{"compound": "Pt2Cu2Mn", "space_group": "R-3m", "method": "DFT-PBEsol", "remark": "not the ground state", "DOS near E_F (about ±0.2 eV) [states/eV per atom]": 0.776, "spin polarisation in the vicinity of the Fermi level [%]": -26.42, "Voigt–Reuss–Hill shear modulus [GPa]": 75.36, "Young's modulus (Voigt–Reuss–Hill average) [GPa]": 199.3, "elastic modulus C11 [GPa]": 316.3, "elastic modulus C12 [GPa]": 110.3}
{"compound": "Ta5WCr4", "space_group": "P4/mmm", "system": "at 3 GPa", "method": "r²SCAN+rVV10", "volume per atom [Å³ per atom]": 15}
{"compound": "Ga7P4As3", "space_group": "R3m", "method": "PBE0-1/3", "calculated lowest direct band-gap energy E_dir [eV]": 3.120}
{"compound": "Ti5Co2", "space_group": "C2/c", "system": "+2% strain applied along the [010] axis", "method": "DFT-PBEsol", "remark": "doubtful: the average over energy may be far from the value at the Fermi level itself, and can even change the other way", "DOS near E_F (about ±0.4 eV) [states/eV per atom]": 1.136}
{"compound": "Ca3SiO", "space_group": "Imma", "system": "-1% strain applied along the [010] axis", "method": "DFT-PBEsol", "calculated band-gap energy [eV]": 0.0, "measured": "unstrained Ca3SiO (Imma): band gap = 0.87 eV (powder, diffuse reflectance)"}
{"compound": "VAu4", "space_group": "C2/m", "system": "(001)-plane biaxial strain: -2.4%, cell clamped out of plane", "method": "DFT-PBEsol", "mean nearest-neighbour distance [angstrom]": 2.748, "shortest bond length from V to its first coordination sphere [angstrom]": 2.756, "largest V–ligand distance in the first coordination shell [angstrom]": 2.856}
{"compound": "Mg3Hg5S7Se", "space_group": "P3m1", "method": "SG4", "enthalpy of formation [eV atom⁻¹]": -0.6}
{"compound": "RuIr6Ag3", "space_group": "P3m1", "method": "MACE-MPA-0 (machine-learned potential)", "B_0 [GPa]": 223}
{"compound": "CI4", "space_group": "I-42m", "method": "DFT (LDA)", "remark": "doubtful: it relaxed to a cell whose proportions differ from the given one's by over 8%", "calculated lowest direct band-gap energy E_dir [eV]": 0.646}
{"compound": "NdPd2Sn2", "space_group": "I4/mmm", "system": "at the lattice parameters of NdPd2Ge2", "method": "hybrid DFT (HSE06)", "remark": "doubtful: the cell isn't fully relaxed", "net magnetic moment μ [Bohr magnetons per atom]": 0.6}
{"compound": "Sn6Ge5Si", "space_group": "P3m1", "system": "(0001)-plane biaxial strain: -2.4%, cell clamped out of plane", "method": "GFN1-xTB (tight binding)", "energy relative to the unstrained structure [meV/atom]": 12.92, "mean in-plane normal stress in the tension-positive convention [GPa]": -3.237}
{"compound": "CsCl-type MnPd", "system": "biaxial ε_∥ = +1.2%, (001) plane", "method": "DFT-PBEsol", "remark": "not the ground state", "net magnetic moment μ [Bohr magnetons per atom]": 2.2}
{"compound": "HfMn3Zn8", "space_group": "P3m1", "method": "DFT-PBEsol", "DOS near E_F (about ±0.4 eV) [states/eV per atom]": 0.631, "spin polarisation in the vicinity of the Fermi level [%]": -60.07, "largest atomic spin magnetic moment [μ_B]": 3.477}
{"compound": "KAuCl4", "space_group": "P21/c", "system": "+1.6% strain applied along the [010] axis", "method": "DFT (r2SCAN)", "lattice parameter along the a axis [angstrom]": 8.667, "unit-cell parameter b [angstrom]": 6.488, "c lattice constant [angstrom]": 12.20, "ρ_calc [g/cc]": 3.679, "mean nearest-neighbour distance [angstrom]": 2.447, "shortest bond length from K to its first coordination sphere [angstrom]": 3.174, "measured": "KAuCl4 (P21/c): a = 8.619, b = 6.35, c = 12.169 Å (178 K, X-ray diffraction, on the paper's own axes); unstrained KAuCl4 (monoclinic, P21/c): density = 3.75 g/cm³"}
{"compound": "C6H8N8O8", "space_group": "C2/m", "system": "3 GPa", "method": "r²SCAN+D3(BJ)", "volume per atom [Å³ per atom]": 8, "measured": "C6H8N8O8 (C2/m) at ambient pressure: volume = 9.69 Å³/atom (294 K, diffraction)"}
{"compound": "Hg2ZnS2Se", "space_group": "I4mm", "method": "OFR2", "enthalpy of formation [eV atom⁻¹]": -0.2}
{"compound": "Sn2Ge5Se3Te4", "space_group": "Cm", "system": "biaxial ε_∥ = +3%, (100) plane", "method": "DFT (r2SCAN)", "lattice parameter along the a axis [angstrom]": 42.18, "unit-cell parameter b [angstrom]": 4.268, "c lattice constant [angstrom]": 4.669, "ρ_calc [g/cc]": 5.326, "mean nearest-neighbour distance [angstrom]": 2.725, "shortest bond length from Ge to its first coordination sphere [angstrom]": 2.579}
{"compound": "MgZn3O4", "space_group": "Pm", "method": "DFT-PBEsol", "shortest bond length from O to its first coordination sphere [angstrom]": 1.960, "largest O–ligand distance in the first coordination shell [angstrom]": 1.991}
{"compound": "V5W3Pd4", "space_group": "Imm2", "method": "PET-OMat-S (machine-learned potential)", "enthalpy of formation [eV atom⁻¹]": -0.1}
{"compound": "Al8N4AsP3", "space_group": "Cm", "system": "+0.75% uniaxial strain along [010]", "method": "DFT-PBEsol", "energy relative to the unstrained structure [meV/atom]": 0.359, "uniaxial stress σ (positive in tension) [GPa]": 1.148}
{"compound": "Zr2Hf2PtSe10", "space_group": "P3m1", "system": "uniaxially strained by +1.5% along [11-20], zero transverse strain", "method": "hybrid DFT (HSE06)", "calculated band-gap energy [eV]": 0.7}
{"compound": "TaS2", "space_group": "R-3m", "system": "4 GPa", "method": "DFT (r2SCAN)", "calculated band-gap energy [eV]": 0.0}
{"compound": "MgRhCo2C", "space_group": "P4/mmm", "system": "(001)-plane biaxial strain: +2.25%, cell clamped out of plane", "method": "DFT-PBEsol", "calculated band-gap energy [eV]": 0.0}
{"compound": "MnCo4Ga3", "space_group": "Pmmm", "method": "DFT (r2SCAN)", "remark": "doubtful", "net magnetic moment μ [Bohr magnetons per atom]": 0.6}
{"compound": "CoPtRu6Si8", "space_group": "Pm", "method": "AM05", "remark": "doubtful: it includes the strain energy of another functional's geometry", "enthalpy of formation [eV atom⁻¹]": -0.6}
{"compound": "Mg4CdTe5", "space_group": "P3m1", "method": "HSEsol", "calculated band-gap energy [eV]": 2.3}
{"compound": "Na2MgZrSeS3", "space_group": "P1", "method": "BEEF-vdW", "remark": "doubtful: it includes the strain energy of another functional's geometry", "enthalpy of formation [eV atom⁻¹]": -1.5}
{"compound": "hexagonal diamond Si", "method": "Stillinger-Weber (force field)", "volume per atom [Å³ per atom]": 20, "measured": "Si (Fd-3m): volume = 20.02 Å³/atom (diffraction)"}
{"compound": "C10H5F5Fe", "space_group": "P21/m", "method": "SevenNet-l3i5+D3(BJ) (machine-learned potential)", "volume per atom [Å³ per atom]": 10, "measured": "volume = 10.81 Å³/atom (100 K, diffraction)"}
{"compound": "Ta2CrRu", "space_group": "Fm-3m", "method": "SevenNet-l3i5 (machine-learned potential)", "volume per atom [Å³ per atom]": 15}
{"compound": "SiO2", "space_group": "I41/amd", "method": "hybrid DFT (HSE06)", "calculated lowest direct band-gap energy E_dir [eV]": 9.257, "ΔE relative to Pa-3 [meV/atom]": -343.2, "measured": "SiO2 (P42/mnm): optical gap = 8.75 eV (single crystal, 290 K, optical absorption threshold)"}
{"compound": "Ba2TiSnO6", "space_group": "Fm-3m", "system": "-0.75% biaxial strain in the (001) plane", "method": "rigid-ion Morse (force field)", "energy relative to the unstrained structure [meV/atom]": 1.167, "mean in-plane normal stress in the tension-positive convention [GPa]": -1.893}